DFT results

In2AlN3 in Cmc21, neutral missing N atom (v_N)
functional: r2SCAN with the RPA's correction
RPA-corrected E_f(V_N): 2.05 eV

LaMgNi2Si2 in P-3m1
functional: DFT-r2SCAN
cell volume per atom: 16.9 Å³ per atom

(10-10)-oriented V2GaN surface in P63/mmc
functional: DFT-r2SCAN
remark: on (10−10), next to Ga and V
E_FS(H2 dissociation, adjacent fragments, r²SCAN): -0.50 eV

zinc-blende ZnS in F-43m
functional: DFT-r2SCAN
cell volume per atom: 19.6 Å³ per atom
lab value: volume = 19.78 Å³/atom (diffraction)

Pb2ZnO5 in Cmcm
functional: DFT-HSE06
calculated smallest direct gap: 1.03 eV
calculated band gap with SOC: 0.86 eV
mass per unit volume: 8.04 g/cm³
decomposition energy (negative if stable): 61 meV atom⁻¹

Al2Te2Se in Cc
functional: DFT-HSE06
calculated E_g: 2.96 eV

L10 FePd, face: (0 0 1)
functional: r2SCAN, with faces that a learned potential relaxed and DFT didn't
E_f (5 nm NP, from slabs relaxed by MLIP, not DFT): 0.115 eV atom⁻¹

(001)-oriented Er5NiS4 surface in I4/m
functional: RPBE
E_ad of N using RPBE: -1.13 eV

(100)-oriented Ga8SiO14 surface in Pmc21, atoms: as cut
functional: DFT-r2SCAN
ionisation energy I at the semilocal level: 6.43 eV
semi-local DFT electron affinity (EA): 3.52 eV

ZnGaON in Pmn21
functional: r2SCAN+rVV10
mass per unit volume: 5.96 g/cm³
energy of cohesion: 4.28 eV atom⁻¹

UZrC2 in R-3m
functional: DFT-r2SCAN
bulk modulus K: 167 GPa

Li6Nb2O7 in P-1, (001) surface
functional: DFT-r2SCAN
semi-local DFT electron affinity (EA): 1.19 eV
ionisation energy I at the semilocal level: 1.65 eV

Cu3AsSe4 in P-43m
functional: DFT-r2SCAN
mass per unit volume: 5.63 g/cm³
decomposition energy (negative if stable): 9 meV atom⁻¹
energy of cohesion: 3.27 eV atom⁻¹
DOS(E_F): 0.32 per eV per atom
lab value: Cu3AsSe4 (sphalerite): density = 5.61 g/cm³ (experimental)

Ta3O6N in C2/m
functional: DFT-HSE06
calculated E_g: 0.00 eV

Cd3ZnO4 in Pmn21
functional: DFT-r2SCAN
Wulff shape flatness: 1.003
area fraction of the dominant facet family in the Wulff shape: 27 %
mean surface energy of the equilibrium morphology: 1.04 J/m2

MgIn2Se2S2 in R-3m
functional: HSE06+D3
cell volume per atom: 24.5 Å³ per atom